{"formula": "hexagonal boron nitride", "xc": "LDA", "cell volume per atom [Å3/atom]": 9, "expt.": "volume = 9.04 Å³/atom (diffraction)"}
{"formula": "GeSb2Se2Te2", "sg": "Imm2", "xc": "PBE", "cell volume per atom [Å3/atom]": 31}
{"formula": "Ge4Ni2PdPt", "sg": "Pm", "case": "+2% biaxial strain in the (001) plane", "xc": "r²SCAN", "cell volume per atom [Å3/atom]": 15}
{"formula": "ordered W0.125Mo0.875N", "sg": "P-6m2", "xc": "PET-OMat-S (machine-learned potential)", "cell volume per atom [Å3/atom]": 10}
{"formula": "AgBiLi2", "sg": "F-43m", "case": "+1.5% uniaxial strain along [001]", "xc": "PET-OMat-S (machine-learned potential)", "cell volume per atom [Å3/atom]": 20, "expt.": "unstrained AgBiLi2 (F-43m): volume = 19.10 Å³/atom (diffraction)"}
{"formula": "ordered GaSb0.25P0.75", "sg": "P-43m", "xc": "GFN1-xTB (tight binding)", "cell volume per atom [Å3/atom]": 24}
{"formula": "O6RuSr2Zr", "sg": "I4/m", "xc": "PBE", "cell volume per atom [Å3/atom]": 13}
{"formula": "ordered LiGa0.5Al0.5Te2", "sg": "I-4", "xc": "PBE", "cell volume per atom [Å3/atom]": 31}
{"formula": "hexagonal zinc metatitanate", "xc": "PBEsol", "cell volume per atom [Å3/atom]": 10}
{"formula": "EuMnO2", "sg": "R-3m", "xc": "PET-OMat-S (machine-learned potential)", "remark": "not the ground state", "cell volume per atom [Å3/atom]": 14}
{"formula": "beta-trisilicon tetranitride", "xc": "PW91", "cell volume per atom [Å3/atom]": 11, "expt.": "volume = 10.39 Å³/atom (200 K, diffraction)"}
{"formula": "LiO6SbZn3", "sg": "R-3c", "xc": "PBEsol", "cell volume per atom [Å3/atom]": 12}
{"formula": "MoRu2Ti", "sg": "P4/mmm", "xc": "PBE", "cell volume per atom [Å3/atom]": 15}
{"formula": "AlB3Sb4", "sg": "P-43m", "xc": "CHGNet 0.3.0 (machine-learned potential)", "cell volume per atom [Å3/atom]": 21}
{"formula": "Co4Hf4Si7", "sg": "I4/mmm", "xc": "PBEsol", "cell volume per atom [Å3/atom]": 13}
{"formula": "wurtzite indium mononitride", "xc": "SCAN", "cell volume per atom [Å3/atom]": 16, "expt.": "volume = 15.39 Å³/atom (diffraction)"}